Computed values

At the r2SCAN+SOC level, Sr2Ca2MgIn3 (R3m) (remark: doubtful: it includes the strain energy of another functional's geometry) shows a Sr4MgIn3–Ca4MgIn3 mixing energy (R-3m endmembers as reference) of 8.741 meV per atom.

At the GGA-PBEsol level, GaBiO4 (Cmmm) shows a frequency of the lowest Γ-point optical mode (negative values denote imaginary frequencies) of 83.43 cm⁻¹.

According to GGA-PBEsol, a neutral V vacancy in V2NiAu (P4/mmm) (32-atom cell, from the pure elements) has a formation enthalpy of 1.79 eV.

At the HSE06 hybrid DFT level, substitutional Au on the Ta site in LiNbO3-type lithium tantalate (substitution level 1/14) shows a calculated widest DOS gap near the Fermi level E_F of 3.514 eV and a calculated HOMO-LUMO gap of 3.514 eV. In experiments on undoped LiTaO3 (R3c), the band gap is 4.53 eV (powder, diffuse reflectance).